{"formula": "CsCl-type RbH", "xc": "hybrid DFT (HSE06)", "calculated minimum vertical gap between the valence and conduction bands [eV]": 4.34, "observed": "RbH (Fm-3m): optical gap = 4.91 eV (at an unstated temperature, by optical transmission)"}